Simulation summary

With PBEsol, we obtain for a neutral Sb-on-In antisite in In2Al2AsSb3 (space group P-4m2) (32-atom cell) (remark: doubtful) a net spin moment of the cell of 0.208 μB and a largest spin moment on one atom of 0.020 μB. With HSE06, we obtain for Cd2Mn3O8 (space group C2/m) (remark: not the ground state) a lattice constant a of 10.80 Å, a lattice constant b of 5.788 Å, a lattice constant c of 4.920 Å, a density of 5.908 g/cm³, a mean distance to the nearest neighbour of 1.922 Å and a β of the conventional cell of 108.9 °. When it is measured, a = 10.8, b = 5.8, c = 4.93 Å (powder X-ray diffraction, on the paper's own axes). With HISS, we obtain for ScGe (scandium monogermanide) (space group I4_1/amd, tetragonal) a calculated band gap of 0.0 eV. With r2SCAN+rVV10, we obtain for a (10-10)-oriented Cu4Mn3Ge2 surface (space group P-62m, hexagonal) (12.0 Å thick) a work function of 4.4 eV. Calculations on a (001) slab of PaCl4 (protactinium tetrachloride) (around 8 Å in thickness) with PBEsol (remark: doubtful) yield a calculated band gap of 0.0 eV. Calculations on CsB3H3 (space group Fm-3m, cubic) with r2SCAN yield a lattice constant a of 9.565 Å. In the lab, it shows a = 9.564 Å (diffraction). With r2SCAN, we obtain for SnIr3 (space group P4/mmm, tetragonal) a calculated band gap of 0.0 eV. With SevenNet-0 (machine-learned potential), we obtain for the neutral Ag(I) defect in AgBa2O6I (space group R-3, rhombohedral) (40-atom host supercell, chemical potentials taken from the elemental phases) a formation energy of 4.5 eV. Calculations on U3O8 (triuranium octoxide) (space group P-31m, trigonal) with BLYP+U+SOC (remark: doubtful) yield a density of states within about 0.4 eV of the Fermi level of 0.208 states/eV per atom. Calculations on the neutral V(Zn) defect (site 2 of 2) in InZn3Ca4 (space group I4/mmm, tetragonal) (32-atom host supercell, chemical potentials taken from the elemental phases) with LDA (remark: doubtful: it includes the strain energy of another functional's geometry) yield a formation energy of 0.7 eV. With PET-OMat-S+D3(BJ) (machine-learned potential), we obtain for Al3Ga2P4As (space group Imm2, orthorhombic) a shear modulus (Hill average) of 46.31 GPa, a Young's modulus (Hill average) of 116.9 GPa, a Poisson's ratio (Hill average) of 0.262, a Vickers hardness (empirical estimate) of 6.994 GPa, a longitudinal speed of sound in a polycrystal of 6.538 km/s and a transverse speed of sound in a polycrystal of 3.711 km/s. Calculations on a (10-10)-oriented TiLiRb2Cl6 surface (space group P-3m1, trigonal) (6.0 Å thick) with HSE06 yield a largest spin moment on one atom of 0.863 μB. With r2SCAN+SOC, we obtain for a (100)-oriented Ga2AuMgBa surface (space group Imm2, orthorhombic) (6.7 Å thick) (remark: doubtful) a density of states within about 0.2 eV of the Fermi level of 0.584 states/eV per atom. With r2SCAN+D3(BJ), we obtain for a (100)-oriented SnAu3Pd4 surface (space group I4/mmm, tetragonal) (10.4 Å thick) a work function of 4.8 eV. Calculations on the neutral O(i) defect in Bi2FeBa3O9 (space group P-3m1, trigonal) (supercell size: 30 atoms) with r2SCAN yield a density of states within about 0.4 eV of the Fermi level of 0.084 states/eV per atom, a spin polarisation near the Fermi level of -13.23 %, a net spin moment of the cell of 8.801 μB and a largest spin moment on one atom of 3.813 μB. Calculations on the Ge(Sb) defect (site 5 of 6) in AlGa2In3Sb6 (space group Pmm2, orthorhombic) (substituted fraction x = 1/12) with r2SCAN yield a lattice constant a of 4.455 Å, a lattice constant b of 4.421 Å, a lattice constant c of 19.16 Å, a mean distance from the doped site to its 4 nearest neighbours of 2.582 Å and a change in volume per atom of -1.815 %.